Simulation summary

We ran BEEF-vdW on wolframite-type InVO4 (P2/c, #13) and found that its mean atomic volume is 11.5 Å³/atom. Experiment gives InVO4 (Cmcm) a volume of 13.53 Å³/atom (diffraction).
We ran TASK on ReWTe4 (P-6m2, #187) (1 + 1 superlattice) and found that its calculated energy gap is 0.00 eV.
When ZnSnTe2 (R-3m, #166) (2 + 2 superlattice) is calculated with PBEsol, the N(E) within ~0.4 eV of E_F is 0.248 states/eV per atom.
We ran r2SCAN on Ag2AlGaO4 (P-3m1) (3 + 3 superlattice) and found that its formation energy is -1.80 eV atom⁻¹.